DFT results

HfTiN₂ (space group C2) (-2.4% biaxial strain in the (001) plane) was studied in DFT (PBEsol), where its cell volume per atom equals 10 Å^3/atom.
YSbTeSe (space group R3m) was studied in DFT (PBEsol), where its cell volume per atom equals 28 Å^3/atom.
SnGe₆Pb (space group P3m1) was studied in PET-OMat-S (machine-learned potential), where its cell volume per atom equals 27 Å^3/atom.
IrPd₃Si₄ (space group Pm) (at 8 GPa) was studied in PET-OMat-S (machine-learned potential), where its cell volume per atom equals 14 Å^3/atom.
rhodochrosite (MnCO3) (space group R-3c) (+1% biaxial strain in the (10-10) plane) was studied in DFT (r2SCAN), where its cell volume per atom equals 10 Å^3/atom. When unstrained MnCO3 (R-3c) is measured, the volume is 10.29 Å³/atom (295 K, diffraction).
Within DFT (PBE), cubic perovskite PbSnO3 (space group Pm-3m) (at 2 GPa) is found to have a cell volume per atom of 14 Å^3/atom. In experiments on PbSnO3 (Fd-3m) at ambient pressure, the volume is 15.39 Å³/atom (diffraction).
NiSi (space group P63/mmc) (started as NiAs type) was studied in DFT (PBE), where its cell volume per atom equals 13 Å^3/atom. As measured, NiSi (Pnma) has a volume of 12.10 Å³/atom (diffraction).
Within PET-OMat-S (machine-learned potential), Ni₃Ga₂Sb₂ (space group C2/m) (+1.5% uniaxial strain along [100]) is found to have a cell volume per atom of 17 Å^3/atom.
Within DFT (PBEsol), PbSi₇C₈ (space group Pm) is found to have a cell volume per atom of 11 Å^3/atom.
Within rev-vdW-DF2, TiN (titanium mononitride) is found to have a cell volume per atom of 10 Å^3/atom. When TiN (Fm-3m) is measured, the volume is 9.51 Å³/atom (diffraction).
Within DFT (PBE), Ni (nickel) is found to have a cell volume per atom of 11 Å^3/atom. In experiments on it, the volume is 10.94 Å³/atom (diffraction).
Within MACE-MPA-0 (machine-learned potential), HfWC2 (space group R-3m) (+2% uniaxial strain along [1-100]) is found to have a cell volume per atom of 11 Å^3/atom.
Within DFT (PBE), In₃AlO₆ (space group R3) is found to have a cell volume per atom of 12 Å^3/atom.
SnPtS2Se2 (space group P3m1) was studied in MACE-MPA-0+D3(BJ) (machine-learned potential), where its cell volume per atom equals 22 Å^3/atom.
Within PET-OMat-S (machine-learned potential), TaVN₂ (space group P4/mmm) is found to have a cell volume per atom of 10 Å^3/atom.
Within DFT (PBEsol), HfTa₂NbN₄ (space group P-6m2) (+2.4% biaxial strain in the (0001) plane) is found to have a cell volume per atom of 11 Å^3/atom.
vacancy-ordered double perovskite rubidium hexachlorohafnate (space group Fm-3m) was studied in DFT (PBE), where its cell volume per atom equals 32 Å^3/atom.
Hf₆AlSiC₄ (space group P-6m2) was studied in MACE-MPA-0 (machine-learned potential), where its cell volume per atom equals 15 Å^3/atom.
Within PET-MAD-S 1.6 (machine-learned potential), NiCu4 (space group C2/m) (-1% biaxial strain in the (100) plane) is found to have a cell volume per atom of 11 Å^3/atom.
Al₄SbAs₃ (space group P-43m) was studied in r2SCAN+D3(BJ), where its cell volume per atom equals 24 Å^3/atom.
Si₂TaGeO₈ (space group Pmm2) was studied in DFT (PBEsol), where its cell volume per atom equals 11 Å^3/atom.
MnCr2Te4 (space group C2/m) was studied in DFT (PBEsol), where its cell volume per atom equals 23 Å^3/atom.
Within PET-OMat-S (machine-learned potential), fluorite-type silicon dioxide is found to have a cell volume per atom of 8 Å^3/atom. Measurements on SiO2 (P3221) find a volume of 12.55 Å³/atom (diffraction).
BaSrTi₂O₆ (BST 50/50) (space group Fm-3m) (+4.5% biaxial strain in the (001) plane) was studied in rVV10, where its cell volume per atom equals 14 Å^3/atom.